First-principles data

Calculations on zinc-blende AlAs with PBEsol on HSE06 bands + SOC yield an electron mobility at 300 K (mean over directions) of 476.9 cm²/(V s) and a hole mobility at 300 K (mean over directions) of 195.2 cm²/(V s). Experiment gives AlAs (F-43m) an electron mobility of 294 cm²/(V s) (300 K, Hall mobility, relatively pure samples) and a hole mobility of 0.02 m²/(V s) (zincblende, 298 K).
With PBEsol on HSE06 bands + SOC, we obtain for YSc2AlN4 (space group Pm) an electron mobility at 300 K (mean over directions) of 57.74 cm²/(V s) and a hole mobility at 300 K (mean over directions) of 62.54 cm²/(V s).
With PBEsol on HSE06 bands + SOC, we obtain for zinc-blende GaN (space group F-43m) (-3% biaxial strain in the (110) plane) an electron mobility at 300 K (mean over directions) of 1819 cm²/(V s), an electron mobility at 300 K (in the strained plane, on average) of 1679 cm²/(V s), an electron mobility at 300 K (normal to the strained plane) of 2098 cm²/(V s), a hole mobility at 300 K (mean over directions) of 152.0 cm²/(V s), a hole mobility at 300 K (in the strained plane, on average) of 207.5 cm²/(V s) and a hole mobility at 300 K (normal to the strained plane) of 41.01 cm²/(V s). Experiment gives GaN (zincblende, F-43m) a hole mobility of 40 cm²/(V s) (8e+16 carriers per cm³, p-type, highest measured). Experiment gives unstrained GaN (β, F-43m) an electron mobility of 760 cm²/(V s) (300 K, Hall mobility, relatively pure samples).
Calculations on the yttrium scandium indium nitride YScIn$_{2}$N$_{4}$ (space group P2/m) (+1.2% (001) biaxial strain) with PBEsol on HSE06 bands + SOC yield an electron mobility at 300 K (mean over directions) of 673.3 cm²/(V s), an electron mobility at 300 K (in the strained plane, on average) of 678.1 cm²/(V s), an electron mobility at 300 K (normal to the strained plane) of 663.5 cm²/(V s), a hole mobility at 300 K (mean over directions) of 92.47 cm²/(V s), a hole mobility at 300 K (in the strained plane, on average) of 76.17 cm²/(V s) and a hole mobility at 300 K (normal to the strained plane) of 125.1 cm²/(V s).
Calculations on the indium sulfide InS (space group R3m) with PBEsol on HSE06 bands + SOC yield an electron mobility at 300 K (mean over directions) of 591.0 cm²/(V s), an electron mobility at 300 K (in the basal plane) of 532.7 cm²/(V s), an electron mobility at 300 K (along c) of 707.5 cm²/(V s), an electron mobility at 300 K (in the strained plane, on average) of 532.7 cm²/(V s), an electron mobility at 300 K (normal to the strained plane) of 707.5 cm²/(V s) and a hole mobility at 300 K (mean over directions) of 77.48 cm²/(V s). When InS (Pnnm) is measured, the electron mobility is 50 cm²/(V s) (single crystal, 295 K, Hall mobility, Hall effect). When InS (orthorhombic, Pnnm) is measured, the electron mobility is 50 cm²/(V s).
With PBEsol on HSE06 bands + SOC, we obtain for RbInO2 (space group R-3m) an electron mobility at 300 K (mean over directions) of 149.7 cm²/(V s), an electron mobility at 300 K (in the basal plane) of 166.2 cm²/(V s), an electron mobility at 300 K (along c) of 116.8 cm²/(V s), an electron mobility at 300 K (along the stress) of 116.8 cm²/(V s) and an electron mobility at 300 K (across the stress, on average) of 166.2 cm²/(V s).
Calculations on wurtzite BeTe with PBEsol on HSE06 bands + SOC (remark: doubtful) yield an electron mobility at 300 K (mean over directions) of 210.1 cm²/(V s), an electron mobility at 300 K (in the basal plane) of 277.0 cm²/(V s), an electron mobility at 300 K (along c) of 76.33 cm²/(V s), an electron mobility at 300 K (in the strained plane, on average) of 277.0 cm²/(V s), an electron mobility at 300 K (normal to the strained plane) of 76.33 cm²/(V s) and a hole mobility at 300 K (in the basal plane) of 982.3 cm²/(V s). When BeTe (zincblende, F-43m) is measured, the hole mobility is 20 cm²/(V s) (298 K).
With PBEsol on HSE06 bands + SOC, we obtain for Sn$_{2}$GeSi$_{5}$ (space group P-42m) (uniaxially strained by +4.5% along [110]) an electron mobility at 300 K (mean over directions) of 8001 cm²/(V s), an electron mobility at 300 K (along the stress) of 10540 cm²/(V s) and an electron mobility at 300 K (across the stress, on average) of 6733 cm²/(V s).
With PBEsol on HSE06 bands + SOC, we obtain for SiC (space group P4$_{2}$/mnm) (-0.8% (001) biaxial strain) an electron mobility at 300 K (mean over directions) of 1672 cm²/(V s) and an electron mobility at 300 K (in the strained plane, on average) of 1869 cm²/(V s). In experiments on SiC (6H, P63mc), the electron mobility is 400 cm²/(V s) (298 K, Hall mobility, n-type, donor concentration 1e16 cm-3).
With PBEsol on HSE06 bands + SOC, we obtain for Zn2SSe (space group P3m1) (+1.5% uniaxial strain along [0001]) an electron mobility at 300 K (mean over directions) of 474.5 cm²/(V s), an electron mobility at 300 K (along the stress) of 508.2 cm²/(V s), an electron mobility at 300 K (across the stress, on average) of 457.7 cm²/(V s), a hole mobility at 300 K (mean over directions) of 69.90 cm²/(V s), a hole mobility at 300 K (along the stress) of 23.09 cm²/(V s) and a hole mobility at 300 K (across the stress, on average) of 93.31 cm²/(V s).
Calculations on the gallium aluminum nitride GaAl$_{3}$N$_{4}$ (space group C2/m) with PBEsol on HSE06 bands + SOC yield an electron mobility at 300 K (mean over directions) of 539.6 cm²/(V s), an electron mobility at 300 K (in the strained plane, on average) of 480.2 cm²/(V s) and an electron mobility at 300 K (normal to the strained plane) of 658.3 cm²/(V s). In the lab, Al0.75Ga0.25N (alloy, P63mc) shows an electron mobility of 26 cm²/(V s) (film, 5.6e+18 carriers per cm³, n-type, Si-doped).
With PBEsol on HSE06 bands + SOC, we obtain for the magnesium zinc oxide MgZnO$_{2}$ (space group P3m1) an electron mobility at 300 K (mean over directions) of 200.5 cm²/(V s), an electron mobility at 300 K (in the basal plane) of 225.4 cm²/(V s) and an electron mobility at 300 K (along c) of 150.7 cm²/(V s).
With PBEsol on HSE06 bands + SOC, we obtain for the beryllium zinc sulfide BeZnS$_{2}$ (space group R3m) (-0.8% (0001) biaxial strain) an electron mobility at 300 K (mean over directions) of 169.7 cm²/(V s), an electron mobility at 300 K (in the strained plane, on average) of 154.6 cm²/(V s), an electron mobility at 300 K (normal to the strained plane) of 199.9 cm²/(V s), a hole mobility at 300 K (mean over directions) of 69.36 cm²/(V s), a hole mobility at 300 K (in the strained plane, on average) of 87.78 cm²/(V s) and a hole mobility at 300 K (normal to the strained plane) of 32.51 cm²/(V s).
With PBEsol on HSE06 bands + SOC, we obtain for cubic BAs (space group F-43m) (uniaxially strained by +0.8% along [110]) an electron mobility at 300 K (mean over directions) of 1811 cm²/(V s), an electron mobility at 300 K (along the stress) of 2669 cm²/(V s), an electron mobility at 300 K (across the stress, on average) of 1382 cm²/(V s), a hole mobility at 300 K (mean over directions) of 3084 cm²/(V s), a hole mobility at 300 K (along the stress) of 2347 cm²/(V s) and a hole mobility at 300 K (across the stress, on average) of 3452 cm²/(V s).
Calculations on chalcopyrite InAgS$_{2}$ with PBEsol on HSE06 bands + SOC yield an electron mobility at 300 K (mean over directions) of 485.7 cm²/(V s), an electron mobility at 300 K (in the basal plane) of 487.7 cm²/(V s), an electron mobility at 300 K (along c) of 481.8 cm²/(V s), an electron mobility at 300 K (in the strained plane, on average) of 487.7 cm²/(V s), an electron mobility at 300 K (normal to the strained plane) of 481.8 cm²/(V s) and a hole mobility at 300 K (mean over directions) of 38.92 cm²/(V s). Measurements on it find an electron mobility of 150 cm²/(V s) (single crystal, 4e+15 carriers per cm³, n-type, annealed under S or Se deficiency), an electron mobility of 150 cm²/(V s) (chalcopyrite, 4e+15 carriers per cm³, 298 K, n-type, annealed under minimum S or Se pressure) and an electron mobility of 150 cm²/(V s) (single crystal, 4e+15 carriers per cm³, n-type, annealed under minimum S or Se pressure).
With PBEsol on HSE06 bands + SOC, we obtain for the indium oxide InO (space group I4/mmm) an electron mobility at 300 K (mean over directions) of 711.9 cm²/(V s), an electron mobility at 300 K (in the basal plane) of 483.0 cm²/(V s), an electron mobility at 300 K (along c) of 1170 cm²/(V s), a hole mobility at 300 K (mean over directions) of 83.75 cm²/(V s), a hole mobility at 300 K (in the basal plane) of 8.464 cm²/(V s) and a hole mobility at 300 K (along c) of 234.3 cm²/(V s).
With PBEsol on HSE06 bands + SOC, we obtain for the indium aluminum antimonide InAlSb$_{2}$ (space group R3m) (-0.75% (0001) biaxial strain) an electron mobility at 300 K (mean over directions) of 5688 cm²/(V s), an electron mobility at 300 K (in the strained plane, on average) of 5727 cm²/(V s), an electron mobility at 300 K (normal to the strained plane) of 5611 cm²/(V s), a hole mobility at 300 K (mean over directions) of 1091 cm²/(V s), a hole mobility at 300 K (in the strained plane, on average) of 1482 cm²/(V s) and a hole mobility at 300 K (normal to the strained plane) of 309.6 cm²/(V s). Experimentally, unstrained Al0.5In0.5Sb (alloy, F-43m) has a hole mobility of 80 cm²/(V s) (298 K).
With PBEsol on HSE06 bands + SOC, we obtain for rutile GeO2 (space group P42/mnm) (-0.8% uniaxial strain along [001]) an electron mobility at 300 K (mean over directions) of 408.9 cm²/(V s), an electron mobility at 300 K (along the stress) of 505.6 cm²/(V s) and an electron mobility at 300 K (across the stress, on average) of 360.6 cm²/(V s).
With PBEsol on HSE06 bands + SOC, we obtain for the gallium aluminum nitride GaAlN$_{2}$ (space group P4/mmm) (P = 12 GPa) an electron mobility at 300 K (mean over directions) of 1145 cm²/(V s), an electron mobility at 300 K (in the basal plane) of 1039 cm²/(V s), an electron mobility at 300 K (along c) of 1357 cm²/(V s), a hole mobility at 300 K (mean over directions) of 93.31 cm²/(V s), a hole mobility at 300 K (in the basal plane) of 56.10 cm²/(V s) and a hole mobility at 300 K (along c) of 167.7 cm²/(V s). In experiments on Al0.5Ga0.5N (alloy, P63mc), the electron mobility is 74 cm²/(V s) (film, 4.4e+18 carriers per cm³, n-type, Si-In co-doped) and the electron mobility is 33.6 cm²/(V s) (film, doped, 1.4e+18 carriers per cm³, 295 K, Hall mobility, van der Pauw Hall effect). In experiments on Al0.5Ga0.5N (alloy, wurtzite, P63mc), the hole mobility is 2.7 cm²/(V s) (film, 2.2e+17 carriers per cm³, p-type, Mg-doped, on AlN/sapphire template).
With PBEsol on HSE06 bands + SOC, we obtain for Al$_{3}$SiCN$_{3}$ (space group Pm) an electron mobility at 300 K (mean over directions) of 478.9 cm²/(V s) and a hole mobility at 300 K (mean over directions) of 44.86 cm²/(V s).
With PBEsol on HSE06 bands + SOC, we obtain for MgZrN2 (space group R-3m) an electron mobility at 300 K (mean over directions) of 277.7 cm²/(V s), an electron mobility at 300 K (in the basal plane) of 282.6 cm²/(V s) and an electron mobility at 300 K (along c) of 267.8 cm²/(V s).
With PBEsol on HSE06 bands + SOC, we obtain for the scandium gallium aluminum nitride ScGa$_{2}$AlN$_{4}$ (space group Cmmm) (+1% (010) biaxial strain) an electron mobility at 300 K (mean over directions) of 713.8 cm²/(V s), an electron mobility at 300 K (in the strained plane, on average) of 659.5 cm²/(V s) and an electron mobility at 300 K (normal to the strained plane) of 822.4 cm²/(V s).
With PBEsol on HSE06 bands + SOC, we obtain for GaB2P2Sb (space group P3m1) an electron mobility at 300 K (mean over directions) of 299.3 cm²/(V s), an electron mobility at 300 K (in the basal plane) of 310.7 cm²/(V s), an electron mobility at 300 K (along c) of 276.4 cm²/(V s), a hole mobility at 300 K (mean over directions) of 1508 cm²/(V s), a hole mobility at 300 K (in the basal plane) of 2031 cm²/(V s) and a hole mobility at 300 K (along c) of 461.4 cm²/(V s).
With PBEsol on HSE06 bands + SOC, we obtain for Ba$_{3}$S$_{2}$Te (space group P-3m1) an electron mobility at 300 K (mean over directions) of 40.67 cm²/(V s), an electron mobility at 300 K (in the basal plane) of 41.08 cm²/(V s) and an electron mobility at 300 K (along c) of 39.86 cm²/(V s).
Calculations on rock-salt MgSe (uniaxially strained by +2.4% along [001]) with PBEsol on HSE06 bands + SOC yield an electron mobility at 300 K (mean over directions) of 126.8 cm²/(V s), an electron mobility at 300 K (along the stress) of 130.9 cm²/(V s), an electron mobility at 300 K (across the stress, on average) of 124.8 cm²/(V s), a hole mobility at 300 K (mean over directions) of 30.55 cm²/(V s), a hole mobility at 300 K (along the stress) of 41.15 cm²/(V s) and a hole mobility at 300 K (across the stress, on average) of 25.26 cm²/(V s).
With PBEsol on HSE06 bands + SOC, we obtain for the indium aluminum antimonide InAl$_{2}$Sb$_{3}$ (space group I-4m2) an electron mobility at 300 K (mean over directions) of 4228 cm²/(V s), an electron mobility at 300 K (in the basal plane) of 4287 cm²/(V s), an electron mobility at 300 K (along c) of 4110 cm²/(V s), a hole mobility at 300 K (mean over directions) of 544.3 cm²/(V s), a hole mobility at 300 K (in the basal plane) of 577.6 cm²/(V s) and a hole mobility at 300 K (along c) of 477.6 cm²/(V s).
Calculations on trigonal Se (space group P3121) (-1% biaxial strain in the (0001) plane) with PBEsol on HSE06 bands + SOC yield an electron mobility at 300 K (mean over directions) of 355.3 cm²/(V s), an electron mobility at 300 K (in the strained plane, on average) of 236.9 cm²/(V s) and an electron mobility at 300 K (normal to the strained plane) of 592.3 cm²/(V s). In the lab, unstrained Se (P3121) shows an electron mobility of 2 cm²/(V s) (293 K).
With PBEsol on HSE06 bands + SOC, we obtain for AlBP$_{2}$ (space group R3m) (P = 1.5 GPa) (remark: doubtful) an electron mobility at 300 K (mean over directions) of 548.4 cm²/(V s), an electron mobility at 300 K (in the basal plane) of 476.9 cm²/(V s), an electron mobility at 300 K (along c) of 691.5 cm²/(V s), a hole mobility at 300 K (mean over directions) of 320.1 cm²/(V s), a hole mobility at 300 K (in the basal plane) of 429.5 cm²/(V s) and a hole mobility at 300 K (along c) of 101.4 cm²/(V s).
Calculations on Mg$_{2}$BaPAs (space group P3m1) with PBEsol on HSE06 bands + SOC yield an electron mobility at 300 K (mean over directions) of 77.02 cm²/(V s), an electron mobility at 300 K (in the basal plane) of 98.78 cm²/(V s), an electron mobility at 300 K (along c) of 33.51 cm²/(V s), a hole mobility at 300 K (mean over directions) of 58.90 cm²/(V s), a hole mobility at 300 K (in the basal plane) of 69.69 cm²/(V s) and a hole mobility at 300 K (along c) of 37.31 cm²/(V s).
With PBEsol on HSE06 bands + SOC, we obtain for WSTe (space group P-3m1) (+0.8% biaxial strain in the (0001) plane) an electron mobility at 300 K (mean over directions) of 91.61 cm²/(V s), an electron mobility at 300 K (in the strained plane, on average) of 100.8 cm²/(V s), an electron mobility at 300 K (normal to the strained plane) of 73.14 cm²/(V s), a hole mobility at 300 K (mean over directions) of 151.5 cm²/(V s), a hole mobility at 300 K (in the strained plane, on average) of 224.8 cm²/(V s) and a hole mobility at 300 K (normal to the strained plane) of 4.842 cm²/(V s).
With PBEsol on HSE06 bands + SOC, we obtain for the platinum sulfide PtS (space group P4$_{2}$/mmc) an electron mobility at 300 K (mean over directions) of 390.9 cm²/(V s), an electron mobility at 300 K (in the basal plane) of 267.5 cm²/(V s), an electron mobility at 300 K (along c) of 637.9 cm²/(V s), an electron mobility at 300 K (in the strained plane, on average) of 452.7 cm²/(V s) and an electron mobility at 300 K (normal to the strained plane) of 267.5 cm²/(V s).
Calculations on h-MgO (space group P6$_{3}$/mmc) (+1.5% (11-20) biaxial strain) with PBEsol on HSE06 bands + SOC yield an electron mobility at 300 K (mean over directions) of 222.7 cm²/(V s), an electron mobility at 300 K (in the strained plane, on average) of 216.7 cm²/(V s) and an electron mobility at 300 K (normal to the strained plane) of 234.8 cm²/(V s). Experiment gives unstrained MgO (Fm-3m) an electron mobility of 10 cm²/(V s).